Computed values

Bi2Mg2NaK (space group P4mm) by DFT-LDA -> cell volume per atom 29.7 Å3/atom
rhombohedral perovskite lanthanum gallium oxide by DFT-LDA -> cell volume per atom 11.5 Å3/atom; vs expt.: volume = 11.91 Å³/atom (diffraction)
Ba2ScTiO6 (space group Fm-3m) by MACE-MPA-0 (machine-learned potential) -> cell volume per atom 13.9 Å3/atom
Ni3PdB2 (space group Fmm2) by DFT (r2SCAN) -> cell volume per atom 9.4 Å3/atom
ordered HgSe0.5Te0.5 (space group Pmn2_1) by mBEEF -> cell volume per atom 32.1 Å3/atom
Co5Cu7 (space group Cmmm) by MACE-MPA-0 (machine-learned potential) -> cell volume per atom 11.5 Å3/atom
ZnMgCu7Ca3 (space group R3m) by MACE-MPA-0 (machine-learned potential) -> cell volume per atom 17.5 Å3/atom
Ag4TeO5 (space group I4/m) by DFT (PBEsol) -> cell volume per atom 13.4 Å3/atom
Sn4Se3SC4N4F4 (space group Pm) by r2SCAN+rVV10 -> cell volume per atom 20.1 Å3/atom
K2Na2PdPtAs4 (space group C2/m) by DFT (r2SCAN) -> cell volume per atom 24.5 Å3/atom
Ag2CsCl3 (space group Cmcm) by SevenNet-l3i5 (machine-learned potential) -> cell volume per atom 33.7 Å3/atom
AgPtMg2Ba (space group Fmm2) by DFT (r2SCAN) -> cell volume per atom 24.6 Å3/atom
NbTi (space group P4/mmm) by r2SCAN+SOC -> cell volume per atom 17.5 Å3/atom
BiAu2Sr2 (space group P4/mbm) by SOGGA -> cell volume per atom 27.3 Å3/atom
ordered Hf0.5Zr0.5Ir2 (space group F-43m) by DFT-LDA -> cell volume per atom 16.1 Å3/atom
ZrSiO4 (zirconium(IV) silicate) (space group I4_1/amd) by hybrid DFT (HSE06) -> cell volume per atom 10.9 Å3/atom; vs expt.: volume = 10.94 Å³/atom (diffraction)
TiZr2HfS8 (space group P2) by r2SCAN+D3(BJ) -> cell volume per atom 21.7 Å3/atom
La8Sb5S3 (space group R-3m) by r2SCAN+D3(BJ)-ATM -> cell volume per atom 31.2 Å3/atom
Ga2InAs3 (space group C2) by DFT (r2SCAN) -> cell volume per atom 24.5 Å3/atom
Li2SnO3 (space group Cmc21) by DFT (PBEsol) -> cell volume per atom 11.9 Å3/atom
CuZnGaSe3 (space group Cm) by DFT (PBEsol) -> cell volume per atom 21.8 Å3/atom
ZnY3 (space group Cmmm) by SG4 -> cell volume per atom 26.7 Å3/atom
Si4CGe3 (space group P-4m2) by GFN1-xTB (tight binding) -> cell volume per atom 19.4 Å3/atom
Pb3InRu2 (space group Fmmm) by PET-OMAD-S (machine-learned potential) -> cell volume per atom 22.8 Å3/atom
AlCu4PtCo (space group Pm) by hybrid DFT (HSE06) (remark: doubtful: the cell isn't fully relaxed) -> cell volume per atom 13.1 Å3/atom
Sr3CaSc2Ag8Ge6 (space group Fmm2) by DFT (r2SCAN) -> cell volume per atom 22.0 Å3/atom
Sr2PbSnO6 (space group P21/c) by MACE-MPA-0+D3(BJ) (machine-learned potential) -> cell volume per atom 14.2 Å3/atom
ZrO2 (zirconium(IV) oxide) (space group P4_2/nmc) by LAK -> cell volume per atom 11.7 Å3/atom; vs expt.: volume = 11.13 Å³/atom (diffraction)
Zn2Pd11NiMo2 (space group I4/mmm) by DFT (r2SCAN) -> cell volume per atom 14.5 Å3/atom
PdY2Ge (space group Amm2) by MACE-MPA-0 (machine-learned potential) -> cell volume per atom 23.1 Å3/atom
ZnPb3STe2Se (space group Pm) by PET-OMAD-S (machine-learned potential) -> cell volume per atom 29.8 Å3/atom
SnZr4C2Sb (space group P-6m2) by PET-OMat-S (machine-learned potential) -> cell volume per atom 18.1 Å3/atom